Calculated properties

| Compound | Space group | Case | Theory | Remark | Result | measured |
|---|---|---|---|---|---|---|
| Ge1 O6 Si2 | C222 | +1% biaxial strain in the (001) plane | DFT-LDA | - | longest distance from Si to its first shell of neighbours 1.614 Å; strain normal to the (001) plane -1.279 % | - |
| molybdenum aluminum nitride (MoAlN) | P4/nmm | - | GGA-PBE | - | density 6.111 g/cm³; mean distance to the nearest neighbour 2.317 Å; lattice constant a 2.831 Å; lattice constant c 9.286 Å; mean distance from the Mo site to its 5 nearest neighbours 2.147 Å | - |
| intermetallic TaWCo₆ | Fm3̄m | - | r²SCAN | doubtful: the average over energy may be far from the value at the Fermi level itself, and can even change the other way | density of states within about 0.2 eV of the Fermi level 0.855 states/eV per atom | - |
| ruthenium cobalt nickel silicide (RuCoNi₂Si₈) | Cmmm | +0.75% biaxial strain in the (001) plane | PET-OMat-S (machine-learned potential) | - | volume 13.7 Å³/atom | - |
| intermetallic CoNiZnSn | P4mm | -2.4% biaxial strain in the (001) plane | GGA-PBE | - | lattice constant a 3.032 Å; lattice constant c 5.939 Å; density 9.177 g/cm³; mean distance to the nearest neighbour 2.582 Å; shortest distance from Zn to its first shell of neighbours 2.564 Å; longest distance from Zn to its first shell of neighbours 3.032 Å | - |
| cubic perovskite potassium nickel trifluoride | - | - | MACE-MPA-0 (machine-learned potential) | not the ground state | lowest optical phonon at the zone centre (negative if imaginary) 130.9 cm⁻¹ | - |
| ordered PbZr₀.₅Ti₀.₅O₃ | P4/mmm | - | GGA-PBE | - | volume 13.5 Å³/atom | - |
| SbGa2AlN4 | P-42m | - | GGA-PBEsol | without LO-TO splitting | highest zone-center phonon frequency 590 cm-1 | - |
| intermetallic Cu₂FeSn | Amm2 | at 6 GPa | GGA-PBE | - | net magnetic moment 0.54 μB/atom | - |
| LiPSe2 | Cc | - | PET-OMAD-S (machine-learned potential) | - | formation energy -0.52 eV/atom | - |
| cadmium mercury zinc sulfide (CdHg₄ZnS₆) | Cm | - | GGA-PBEsol | doubtful: the gap is so narrow that the bands may be crossed or inverted | calculated band gap 0.03 eV | - |
| ordered Mg₀.₅Cd₀.₅Cl₂ | - | 2D sheet, +2% uniaxial strain in its plane, at right angles to a shortest lattice vector | PBE+D3(BJ) | - | ionization energy 7.98 eV | - |
| tin molybdenum selenide (Sn₃MoSe₈) | Pmm2 | - | rev-vdW-DF2 | doubtful | density of states within about 0.4 eV of the Fermi level 0.404 states/eV per atom | - |
| HfSiO₄ (hafnium silicate) | P3̄m1 | - | GGA-PBE | - | volume 23.1 Å³/atom | HfSiO4 (I41/amd): volume = 10.73 Å³/atom (diffraction) |
| scandium aluminum phosphide (Sc₂AlP₃) | P6̄m2 | - | PBE+rVV10L | doubtful: it includes the strain energy of another functional's geometry | formation energy -0.98 eV/atom | - |
| gallium scandium oxide (GaScO₃) | R3m | - | GGA-PBEsol | - | density 4.670 g/cm³; mean distance to the nearest neighbour 2.025 Å; lattice constant a 3.300 Å; lattice constant c 18.40 Å; mean distance from the Sc site to its 5 nearest neighbours 2.000 Å | - |
| intermetallic Ni₂CuSn | P6̄m2 | - | PET-OMat-S (machine-learned potential) | - | elastic constant C11 122.9 GPa; elastic constant C12 125.6 GPa; elastic constant C13 100.4 GPa; elastic constant C33 185.7 GPa; elastic constant C44 53.21 GPa | - |
| ordered Ge₂.₅Si₀.₅N₄ | F4̄3m | +1.5% uniaxial strain along [001], other dimensions held | HSE06@PBE | - | calculated smallest direct gap 2.889 eV | - |
| Ge2SnC3 | P3m1 | - | rev-vdW-DF2 | - | density 6.008 g/cm³; mean distance to the nearest neighbour 1.936 Å; lattice constant a 2.966 Å; lattice constant c 10.88 Å; mean distance from the Sn site to its first shell of neighbours 2.321 Å | - |
| vanadium niobium carbide (V₂Nb₄C₃) | P3̄m1 | - | PW91 | - | calculated band gap 0.00 eV | - |
| strontium titanium tin oxide (Sr₂TiSnO₆) | P4/mmm | on the lattice of Sr2PbSnO6 | LAK | - | calculated smallest direct gap 2.687 eV | - |
| yttrium palladium silicide (YPd₂Si₂) | I4/mmm | - | PET-MAD-S 1.6 (machine-learned potential) | - | shear modulus (Hill average) 56.84 GPa; Young's modulus (Hill average) 148.7 GPa; elastic constant C11 194.0 GPa; elastic constant C12 71.17 GPa; elastic constant C13 109.0 GPa; elastic constant C33 203.9 GPa | - |
| Br1 P1 Si1 | Ima2 | +3% uniaxial strain along [001] | GW (G0W0 from PBEsol) | - | calculated band gap 1.95 eV | - |
| alpha-vanadium pentoxide | Pmmn | - | GGA-PBE | - | hole mass (harmonic mean over directions) 3.344 m_e | - |